When tetragonal Al$_3$As$_2$CuSe$_2$ (P-4m2, #115) is calculated with SevenNet-0 (machine-learned potential) (remark: without LO-TO splitting), the highest-frequency Γ mode without LO–TO splitting is 359 1/cm. We ran DFT (PBEsol) on tetragonal Al$_4$As$_3$InN$_2$ (I-4m2, #119) (keeping the GaAl$_4$N$_2$As$_3$ lattice) (remark: without LO-TO splitting) and found that its highest-frequency Γ mode without LO–TO splitting is 533 1/cm. We ran DFT (r2SCAN) on RbNa2SbSeS3 (Cm) (remark: without LO-TO splitting) and found that its highest-frequency Γ mode without LO–TO splitting is 376 1/cm. We ran PET-MAD-S 1.6 (machine-learned potential) on orthorhombic Ge$_2$Pb$_3$Se$_2$Te$_3$ (Imm2, #44) (keeping the Pb$_3$Sn$_2$Se$_2$Te$_3$ lattice) (remark: without LO-TO splitting) and found that its highest-frequency Γ mode without LO–TO splitting is 153 1/cm. We ran PET-OMAD-S (machine-learned potential) on Zr2C (P-31m) (remark: without LO-TO splitting) and found that its highest-frequency Γ mode without LO–TO splitting is 586 1/cm. When hexagonal NNbZr$_2$ (P6$_3$/mmc, #194) is calculated with PET-OMAD-S (machine-learned potential) (remark: without LO-TO splitting), the highest-frequency Γ mode without LO–TO splitting is 514 1/cm. When tetragonal Hg$_6$S$_3$Se$_2$Te (P-4m2, #115) is calculated with Stillinger-Weber (force field) (remark: without LO-TO splitting), the highest-frequency Γ mode without LO–TO splitting is 337 1/cm. We ran DFT (r2SCAN) on orthorhombic B$_4$Nb$_3$ (Immm, #71) (under +1.5% shear between [010] and [001]) (remark: without LO-TO splitting) and found that its highest-frequency Γ mode without LO–TO splitting is 747 1/cm. When tetragonal FeHfNiSi$_2$ (I-4m2, #119) is calculated with DFT (PBEsol) (remark: without LO-TO splitting), the highest-frequency Γ mode without LO–TO splitting is 529 1/cm. When monoclinic Ge$_3$HfO$_8$ (C2/m, #12) is calculated with PET-OMAD-S (machine-learned potential) (remark: without LO-TO splitting), the highest-frequency Γ mode without LO–TO splitting is 797 1/cm. We ran DFT (LDA) on cubic BiCuZn (F-43m, #216) (remark: without LO-TO splitting) and found that its highest-frequency Γ mode without LO–TO splitting is 161 1/cm. When orthorhombic cobalt monosilicide (CoSi) (Pnma, #62) (+1% strain along the [010] axis, no transverse cell relaxation) is calculated with GFN1-xTB (tight binding) (remark: doubtful: it relaxed to a cell whose proportions differ from the given one's by over 8%; without LO-TO splitting), the highest-frequency Γ mode without LO–TO splitting is 401 1/cm. Experiment gives unstrained CoSi (P213) a highest zone-centre phonon of 420 cm⁻¹ (single crystal, infrared reflectivity). We ran DFT (r2SCAN) on tetragonal Al$_3$As$_5$In$_2$ (I-4m2, #119) (P = 1 GPa) (remark: without LO-TO splitting) and found that its highest-frequency Γ mode without LO–TO splitting is 380 1/cm. When RbK2InCl4 (P2/m) (+1.5% biaxial strain in the (001) plane) is calculated with DFT (r2SCAN) (remark: without LO-TO splitting), the highest-frequency Γ mode without LO–TO splitting is 146 1/cm. We ran DFT (PBEsol) on tetragonal AgAu$_2$Cu (P4/mmm, #123) (remark: without LO-TO splitting) and found that its highest-frequency Γ mode without LO–TO splitting is 200 1/cm. We ran DFT (PBEsol) on rhombohedral AsS$_2$Tl (R3m, #160) (remark: without LO-TO splitting) and found that its highest-frequency Γ mode without LO–TO splitting is 265 1/cm.